{"compound": "monoclinic ordered Cd0.5Hg0.5S0.25Se0.75", "space_group": "Pm", "method": "Stillinger-Weber (force field)", "volume [Å³ per atom]": 27.1}
{"compound": "tetragonal Cd5OSe4", "space_group": "I-4m2", "method": "SevenNet-l3i5 (machine-learned potential)", "elastic constant C44 [GPa]": 19.10, "Poisson's ratio (Hill average)": 0.371, "longitudinal speed of sound in a polycrystal [km/s]": 3.558, "transverse speed of sound in a polycrystal [km/s]": 1.611, "elastic Debye temperature [K]": 180.9}
{"compound": "tetragonal YScV2O8", "space_group": "I-4", "system": "(001) in-plane biaxial strain of +0.75%", "method": "GGA-PBEsol", "lowest optical phonon at the zone centre (negative if imaginary) [cm⁻¹]": 158.1, "mean electronic relative permittivity": 5.601, "long-wavelength refractive index (mean over directions)": 2.367, "birefringence (extraordinary less ordinary index)": -0.135}
{"compound": "rhombohedral ordered Sc0.5In0.5N", "space_group": "R-3m", "system": "external pressure of 3 GPa", "method": "r2SCAN meta-GGA", "change in volume [%]": -1.440}
{"compound": "ScGaAl2N4", "space_group": "Pmm2", "system": "+2% biaxial strain in the (001) plane", "method": "DFT-LDA", "computed band gap [eV]": 2.55}
{"compound": "monoclinic PbV2O6", "space_group": "C2/m", "method": "GGA-PBEsol", "remark": "without LO-TO splitting", "top optical phonon [cm⁻¹]": 964}
{"compound": "tetragonal ordered In0.4Al0.6P", "space_group": "I-4m2", "system": "external pressure of 3 GPa", "method": "PBE0", "lowest optical phonon at the zone centre (negative if imaginary) [cm⁻¹]": 60.19}
{"compound": "PbSnO3", "space_group": "R-3", "lab value": "PbSnO3 (Fd-3m): volume = 15.39 Å³/atom (diffraction)", "method": "optB88-vdW", "remark": "doubtful: it relaxed to a cell whose proportions differ from the given one's by over 8%", "volume [Å³ per atom]": 16.5}
{"compound": "cubic Ba2TiSnSe6", "space_group": "Fm-3m", "method": "DFT-LDA", "remark": "doubtful", "density of states within about 0.2 eV of the Fermi level [states/eV per atom]": 0.386}
{"compound": "rhombohedral Bi7Sb", "space_group": "R3m", "method": "r2SCAN meta-GGA", "volume [Å³ per atom]": 36.3}
{"compound": "sinoite (Si2N2O)", "system": "+3.38% shear, axes [001] and [100]", "lab value": "unstrained Si2N2O (sinoite, Cmc21): refractive index = 1.74 (at 589 nm, least principal value)", "method": "r2SCAN meta-GGA", "lowest optical phonon at the zone centre (negative if imaginary) [cm⁻¹]": 184.6, "mean electronic relative permittivity": 3.196, "long-wavelength refractive index (mean over directions)": 1.788}
{"compound": "monoclinic Mo2WSe6", "space_group": "Cm", "system": "external pressure of 1 GPa", "method": "PET-OMat-S+D3(BJ) (machine-learned potential)", "volume [Å³ per atom]": 19.4}
{"compound": "trigonal SrBePH", "space_group": "P3m1", "method": "PBEsol on HSE06 bands+SOC", "electron mobility at 300 K (mean over directions) [cm²/(V s)]": 69.35, "electron mobility at 300 K (in the basal plane) [cm²/(V s)]": 80.50, "electron mobility at 300 K (along c) [cm²/(V s)]": 47.07, "hole mobility at 300 K (mean over directions) [cm²/(V s)]": 85.02, "hole mobility at 300 K (in the basal plane) [cm²/(V s)]": 90.70, "hole mobility at 300 K (along c) [cm²/(V s)]": 73.64}
{"compound": "orthorhombic Rb2AuAs", "space_group": "Cmcm", "method": "GGA-PBEsol", "energy of formation [eV per atom]": -0.46}
{"compound": "tetragonal CaCuSiGe2", "space_group": "I4mm", "method": "HSE06 hybrid DFT", "computed band gap [eV]": 0.00}
{"compound": "orthorhombic Ag2TiSTe2", "space_group": "Cmc2_1", "method": "DFT-LDA", "remark": "doubtful: a reported test of magnetic order or of stability may not show what is said of it", "computed band gap [eV]": 0.00}
{"compound": "tetragonal ordered Mg0.2Hg0.8Se0.4Te0.6", "space_group": "I-4m2", "method": "GGA-PBEsol", "energy of formation [eV per atom]": -0.29}
{"compound": "SbGa3P2As2", "space_group": "P3m1", "system": "at 4 GPa", "method": "MGGAC", "density of states within about 0.2 eV of the Fermi level [states/eV per atom]": 0.251}
{"compound": "ScAgCuMg", "space_group": "F-43m", "method": "SevenNet-l3i5 (machine-learned potential)", "lowest optical phonon at the zone centre (negative if imaginary) [cm⁻¹]": 86.79}
{"compound": "CdO", "space_group": "R3m", "lab value": "CdO (Fm-3m): volume = 12.94 Å³/atom (diffraction)", "method": "B3LYP+SOC", "volume [Å³ per atom]": 16.8}
{"compound": "trigonal ordered In0.5Ga0.5S0.25Te0.75", "space_group": "P3m1", "method": "HSEsol", "computed band gap [eV]": 0.57}
{"compound": "SrCaCdAsP", "space_group": "Cmc21", "method": "SevenNet-0+D3(BJ) (machine-learned potential)", "elastic Debye temperature [K]": 247.0}
{"compound": "tetragonal NbNi", "space_group": "P4/nmm", "lab value": "NbNi (phase not stated): formation enthalpy = -45.2 kJ/mol", "method": "RPA@r2SCAN", "energy of formation [eV per atom]": -0.14}
{"compound": "rhombohedral HfTeH2", "space_group": "R3m", "method": "DFT-LDA", "elastic constant C44 [GPa]": 49.57, "Poisson's ratio (Hill average)": 0.228, "longitudinal speed of sound in a polycrystal [km/s]": 4.522, "transverse speed of sound in a polycrystal [km/s]": 2.686, "elastic Debye temperature [K]": 376.9}
{"compound": "tetragonal SrCo2B2N", "space_group": "I4/mmm", "system": "external pressure of 5 GPa", "method": "rev-vdW-DF2", "volume [Å³ per atom]": 10.7}
{"compound": "tetragonal YZrSb", "space_group": "P4/nmm", "method": "r2SCAN+SOC", "volume [Å³ per atom]": 25.5}
{"compound": "tetragonal RhNiCd2", "space_group": "P4/mmm", "method": "WC", "computed band gap [eV]": 0.00}
{"compound": "Nb2Co", "space_group": "I4/mcm", "method": "optB88-vdW", "remark": "without LO-TO splitting", "top optical phonon [cm⁻¹]": 302}
{"compound": "cubic ZrZn", "space_group": "Pm-3m", "method": "r2SCAN meta-GGA", "remark": "doubtful", "mean Fermi velocity [10⁵ m/s]": 2.791, "Drude plasma energy (mean over directions) [eV]": 1.857}
{"compound": "tetragonal ordered HgSe0.4Te0.6", "space_group": "I-4m2", "method": "GGA-PBEsol", "shear modulus (Hill average) [GPa]": 13.59, "Young's modulus (Hill average) [GPa]": 37.06, "elastic constant C11 [GPa]": 69.96, "elastic constant C12 [GPa]": 27.42, "elastic constant C13 [GPa]": 39.84, "elastic constant C33 [GPa]": 53.40}
{"compound": "LiTlCd2F4Cl2", "space_group": "I4mm", "system": "at 1 GPa", "method": "RS-DDH+SOC", "computed band gap [eV]": 4.88}
{"compound": "Mo2Ru2CN", "space_group": "Imm2", "method": "mBEEF", "remark": "doubtful: it includes the strain energy of another functional's geometry", "energy of formation [eV per atom]": 0.19}